First-principles data

- tetragonal (P42/nmc) HfO2 with Sc on 6.25% of the cation sites, compensating vacancies on 1.56% of the O sites and uncompensated vacancies on 1.56% of the O sites, stress-free, one quasi-random Hf30Sc2O62 cell: HSE06 hybrid DFT (remark: not checked against measurements; the tetragonal cell is distorted, and is tetragonal only on average) theoretical electronic band gap (counting any defect levels) 2.3 eV
- iron-doped ZrO2, antipolar orthorhombic phase (Pbca), 12.5% of cation sites doped, 3.12% of oxygen sites vacant as compensation, 0 GPa, Zr28Fe4O62 quasirandom supercell, single configuration: HSE06 on r²SCAN+rVV10 geometries (remark: not checked against measurements) theoretical electronic band gap (counting any defect levels) 3.8 eV
- antiparallel bilayer of GaSe-type AlS on H-MoTe2 in AbA BaaB stacking, stacking listed bottom to top, anions in uppercase, layers strained to a common in-plane lattice constant: HSE06 on r²SCAN+rVV10 geometries (remark: not checked against measurements) theoretical electronic band gap 1.2 eV
- rutile-phase TiO2 containing 2 Al in place of Ti and 1 vacant O site per 8 formula units, lowest arrangement found, (101) film strained 50% of the way to the lattice of RuO2, space group P1: DD-PBE0 on r²SCAN+rVV10 geometries (remark: not checked against measurements) theoretical electronic band gap 3.8 eV
- Pca2_1 ZrO2:Ta with 12.5% Ta and 3.12% charge-compensating vacancies, both on the cation sublattice, stress-free, single Zr27Ta4O64 special quasirandom structure, collective polarization reversal through the Pbcm intermediate with oxygen crossing the cation planes: HSE06 on r²SCAN+rVV10 geometries theoretical electronic band gap (at the transition state) 4.8 eV
- vacancy-compensated Ba-doped Pca2₁ HfO2, Ba on 6.25% of cation sites and vacancies on 3.12% of O sites, stress-free, single Hf30Ba2O62 special quasirandom structure, collective polarization reversal through the Pbcm intermediate with oxygen crossing the cation planes: HSE06 on r²SCAN+rVV10 geometries theoretical electronic band gap (at the transition state) 5.1 eV
- Al,Ga-codoped polar orthorhombic (Pca2_1) Hf0.5Zr0.5O2 with Al on 3.12% and Ga on 3.12% of the cation sites and compensating vacancies on 1.56% of the O sites, stress-free, single Hf15Zr15AlGaO63 special quasirandom structure, collective polarization reversal through the Pbcm intermediate with oxygen crossing the cation planes: HSE06 on r²SCAN+rVV10 geometries theoretical electronic band gap (at the transition state) 5.0 eV
- polar orthorhombic (Pca21) Hf0.5Zr0.5O2 with Al on 6.25% of the cation sites and compensating vacancies on 1.56% of the O sites, clamped to the polar phase's (111) plane at +3% biaxial strain, in its own lowest orientation, one quasi-random Hf15Zr15Al2O63 cell: DFT (PBEsol) (remark: not checked against measurements; the best-oriented polar phase is strongly distorted) theoretical electronic band gap (counting any defect levels) 3.6 eV
- Hf0.5Zr0.5O2 (polar orthorhombic, No. 29) doped with Al on 12.5% of cation sites and F on 6.25% of anion sites, zero stress, one Hf14Zr14Al4O60F4 SQS supercell, best unconstrained minimum-energy path found for switching 32 f.u.: HSE06 on r²SCAN+rVV10 geometries (remark: a more distorted form of the stress-free polar phase is lower) theoretical electronic band gap (at the transition state) 5.7 eV
- perovskite SrHfO3 with 4 Sr replaced by Ba in a supercell of 8 formula units, one quasi-random cell, stress-free, space group Pmm2: DD-PBE0 on r²SCAN+rVV10 geometries (remark: not checked against measurements) theoretical electronic band gap 5.9 eV
- germanium-doped Hf0.5Zr0.5O2, monoclinic P21/c polymorph, 6.25% cation-site doping, epitaxially strained to the (111) plane of the polar phase at -2% biaxial strain, in its own lowest-energy orientation, single Hf15Zr15Ge2O64 SQS: DFT-LDA (remark: not checked against measurements; the monoclinic phase is strongly distorted) theoretical electronic band gap (counting any defect levels) 4.0 eV
- tetragonal (P42/nmc) Hf0.5Zr0.5O2 with Si on 6.25% of the cation sites, clamped to the polar phase's (001) plane at -2% biaxial strain, in its own lowest orientation, one quasi-random Hf15Zr15Si2O64 cell: HSE06 on r²SCAN+rVV10 geometries (remark: not checked against measurements; the tetragonal cell is distorted, and is tetragonal only on average) theoretical electronic band gap (counting any defect levels) 5.8 eV
- monolayer α-In2Se3 (tetrahedral side up) atop monolayer α-In2Se3 (tetrahedral side down) in the AbBcA BaCcB arrangement, under a normal load of 0.5 GPa, stacking sequence read from the bottom, uppercase = anion: r²SCAN+rVV10 (remark: not checked against measurements; a layer's own planes slip at some shifts, so it may keep its form only by symmetry) theoretical electronic band gap 1.0 eV
- monoclinic (P21/c) Hf0.5Zr0.5O2 with Al on 6.25% and Ge on 3.12% of cation sites and compensating vacancies on 1.56% of O sites, 0 GPa, Zr15Hf14Al2GeO63 quasirandom supercell, single configuration: r²SCAN+rVV10 (remark: not checked against measurements) theoretical electronic band gap (counting any defect levels) 4.0 eV
- Al0.75Sc0.25N (wurtzite), In content 12.5% of cation sites, zero stress, one Al30Sc12In6N48 SQS supercell, best unconstrained minimum-energy path found for switching 48 f.u.: HSE06 on r²SCAN+rVV10 geometries theoretical electronic band gap (at the transition state) 3.8 eV
- (21-30)-plane 180° domain wall of wz-MgS, IDB* model, kink interval 2½ cells, step mechanism: kink motion: HSE06 on r²SCAN+rVV10 geometries (remark: not checked against measurements; small changes of the gap are unreliable) theoretical electronic band gap (of a single domain, on the supercell's k-mesh) 4.5 eV, theoretical electronic band gap (with the walls, on the supercell's k-mesh) 4.5 eV, E_VBM − E_VBM(single domain) 0.07 eV, conduction band minimum relative to that of a single domain 0.01 eV
- yttrium-doped Hf0.5Zr0.5O2, antipolar orthorhombic phase (Pbca), 6.25% of cation sites doped, 1.56% of oxygen sites vacant as compensation, epitaxially strained to the (001) plane of the polar phase at -1% biaxial strain, in its own lowest-energy orientation, single Hf15Zr15Y2O63 SQS: DFT-LDA (remark: not checked against measurements) theoretical electronic band gap (counting any defect levels) 3.5 eV
- polar orthorhombic (Pca21) Hf0.5Zr0.5O2 with Sc on 12.5% of the cation sites and compensating vacancies on 3.12% of the O sites, (111) film at 0% biaxial strain, one quasi-random Hf14Zr14Sc4O62 cell: HSE06 on r²SCAN+rVV10 geometries (remark: not checked against measurements) theoretical electronic band gap (counting any defect levels) 5.2 eV
- Y,F-codoped monoclinic HfO2 (P21/c) with Y on 3.12% of cation sites and F on 1.56% of anion sites, 0 GPa, Hf31YO63F quasirandom supercell, single configuration: HSE06 on r²SCAN+rVV10 geometries (remark: not checked against measurements) theoretical electronic band gap (counting any defect levels) 5.7 eV
- Ca3Ti2O7 [Cmc21]: HSE06 on r²SCAN+rVV10 geometries theoretical electronic band gap 4.1 eV [expt.: band gap = 3.94 eV (single crystal, 300 K, optical absorption)]
- Al0.75Sc0.25N (wurtzite), Y content 16.7% of cation sites, 0 GPa, Al28Sc12Y8N48 quasirandom supercell, single configuration: HSE06 hybrid DFT (remark: this method missed its lab check) theoretical electronic band gap (counting any defect levels) 4.2 eV
- monoclinic Hf0.5Zr0.5O2 (P21/c) alloyed with Al and W at 12.5% and 6.25% of the metal sites, respectively, 0 GPa, Hf13Zr13Al4W2O64 quasirandom supercell, single configuration: r2SCAN meta-GGA (remark: not checked against measurements) theoretical electronic band gap (counting any defect levels) 3.0 eV
- Ni-doped, O-deficient tetragonal ZrO2 (P42/nmc) with Ni on 9.38% of cation sites and compensating vacancies on 4.69% of O sites, 0 GPa, Zr29Ni3O61 quasirandom supercell, single configuration: HSE06 hybrid DFT (remark: not checked against measurements; the tetragonal cell is distorted, and is tetragonal only on average) theoretical electronic band gap (counting any defect levels) 4.4 eV
- tetragonal P42/nmc ZrO2 with Ce substituting 12.5% of the cations, 0 GPa, Zr28Ce4O64 quasirandom supercell, single configuration: r²SCAN+rVV10 (remark: not checked against measurements) theoretical electronic band gap (counting any defect levels) 2.6 eV